Simulation summary

revPBE+D3(BJ) run on tetragonal Pb3ZnO4 (space group P4mm) finished: calculated minimum direct band gap = 1.749 eV
PBE+D3(BJ) run on orthorhombic SnMgO2 (space group Imma), +1.5% uniaxial strain along [010] finished: a-axis length = 5.535 Å, unit cell dimension b = 5.661 Å, c lattice constant = 8.426 Å, D_calc = 4.403 g cm⁻³, mean nearest-neighbour distance = 2.067 Å, shortest O nearest-neighbour distance = 2.013 Å
TPSS run on BiSbSeTe2, 2D slab (remark: doubtful: it includes the strain energy of another functional's geometry) finished: formation energy from the elements = -0.26 eV per atom
PBE run on orthorhombic MnVNb (space group Imma) finished: net magnetization = 0.19 μ_B/atom
r2SCAN run on L10 PtNi (space group P4/mmm), spins alternating (001) planes finished: mean density of states in a window of roughly ±0.4 eV centred on EF = 1.207 states/eV per atom, largest local spin magnetic moment μ_spin = 0.866 Bohr magnetons [experiment: Ni0.5Pt0.5 (alloy, Fm-3m): ordered moment = 0.28 μB (for Ni, magnetic diffuse neutron scattering)]
HSE06@PBE run on monoclinic Ga5InN6 (space group Cm), +2% uniaxial strain along [001] finished: calculated minimum direct band gap = 2.222 eV
PBE run on MnCdCl4, 2D slab, +1% uniaxial strain in its plane, at right angles to a shortest lattice vector (remark: doubtful) finished: average electron effective mass = 1.06 m₀
SevenNet-0 (machine-learned potential) run on GdScFe4 (space group F-43m) finished: VRH shear modulus G = 30.59 GPa, modulus of elasticity (Hill average) = 82.07 GPa, elastic stiffness c11 = 117.7 GPa, elastic stiffness c12 = 70.51 GPa, elastic stiffness c44 = 36.42 GPa, VRH Poisson's ratio = 0.341
GFN1-xTB (tight binding) run on monoclinic ordered WSe1.75Te0.25 (space group Cm) (remark: without LO-TO splitting) finished: ω_max(Γ) = 308 cm^-1
PET-MAD-S 1.6 (machine-learned potential) run on Hf2Ti3Mo3N8 (space group Pm) finished: lowest Γ-point phonon frequency excluding acoustic modes (imaginary reported as negative) = 82.63 cm^-1
LDA run on tetragonal aluminum niobate (AlNbO4) (space group P-4m2), at 10 GPa (remark: doubtful) finished: average electron effective mass = 0.70 m₀
SevenNet-0 (machine-learned potential) run on cubic perovskite NbCaO3 (space group Pm-3m) finished: formation energy from the elements = -2.68 eV per atom
PBE run on tetragonal Al2RhTi (space group I4/mmm) finished: D_calc = 5.727 g cm⁻³, mean nearest-neighbour distance = 2.684 Å, a-axis length = 4.480 Å, c lattice constant = 5.916 Å, Rh-site bond length averaged over the 14 nearest neighbours = 2.861 Å
PBEsol run on rhombohedral MgSrSeTe (space group R3m) finished: formation energy from the elements = -1.42 eV per atom
AM05 run on rhombohedral Mn2Te3 (space group R-3) (remark: doubtful: it includes the strain energy of another functional's geometry) finished: formation energy from the elements = -0.12 eV per atom
GFN1-xTB (tight binding) run on monoclinic ordered NiGe0.125Si0.875 (space group Pm), +2% biaxial strain in the (100) plane (remark: doubtful: it relaxed to a cell whose proportions differ from the given one's by over 8%) finished: average volume per atom = 14.1 Å3/atom
PBE run on Ni5Cu3Al4 (space group P3m1), at 5 GPa finished: mean density of states in a window of roughly ±0.4 eV centred on EF = 0.476 states/eV per atom
rev-vdW-DF2 run on monoclinic MnScSe3 (space group C2/m) finished: largest local spin magnetic moment μ_spin = 3.481 Bohr magnetons
AM05 run on NaCu2Br3 (space group Cmcm) (remark: without LO-TO splitting) finished: ω_max(Γ) = 217 cm^-1
PBE+D3(BJ) run on trigonal ordered NbS1.5Se0.5 (space group P3m1) finished: lowest Γ-point phonon frequency excluding acoustic modes (imaginary reported as negative) = 20.72 cm^-1
PBE run on Heusler SnMnRh2 finished: average volume per atom = 15.5 Å3/atom [experiment: volume = 15.20 Å³/atom (diffraction)]
rev-vdW-DF2 run on PtPdSe4 (space group P21/c), +2% biaxial strain in the (001) plane finished: direction-averaged in-plane stress σip (positive for tension) = 1.498 GPa
rev-vdW-DF2 run on hexagonal TaTiSe2Te2 (space group P-6m2) finished: formation energy from the elements = -0.68 eV per atom
LDA run on trigonal ordered MoSe0.5Te1.5 (space group P3m1), +1.2% biaxial strain in the (0001) plane finished: calculated minimum direct band gap = 0.728 eV
HSE06@PBE run on famatinite Ga0.75Al0.25As, +1.5% biaxial strain in the (100) plane, other dimensions held finished: calculated minimum direct band gap = 1.283 eV [experiment: Ga0.75Al0.25As (alloy, F-43m): band gap = 1.81 eV (film, 300 K, direct, reflectivity)]
SevenNet-l3i5 (machine-learned potential) run on Sc2InGaSe6 (space group R3) finished: bulk elastic modulus = 36 GPa
PET-OMat-S+D3(BJ) (machine-learned potential) run on In8N5P3 (space group P3m1), -1.5% biaxial strain in the (0001) plane finished: E(ε) − E(0) = 3.946 meV atom⁻¹, direction-averaged in-plane stress σip (positive for tension) = -2.256 GPa
LDA run on orthorhombic germanium difluoride (GeF2) (space group Pnma) finished: calculated minimum direct band gap = 4.224 eV
r2SCAN run on monoclinic Si2CGe (space group Cm), -1.5% biaxial strain in the (001) plane finished: mean density of states in a window of roughly ±0.2 eV centred on EF = 0.313 states/eV per atom
GW (G₀W₀@PBE) run on orthorhombic silica (SiO2) (space group C222_1), +3% uniaxial strain along [001] finished: calculated minimum direct band gap = 8.768 eV [experiment: unstrained SiO2 (P42/mnm): optical gap = 8.75 eV (single crystal, 290 K, optical absorption threshold)]
WC run on tetragonal ZnRhY2 (space group P4/mmm), -1.5% biaxial strain in the (001) plane finished: average volume per atom = 20.2 Å3/atom
HSE06 run on BiSbSe3 (space group C2/m) (remark: doubtful: the step to a band edge, which was taken from another method's bands, may not hold here) finished: calculated minimum direct band gap = 0.155 eV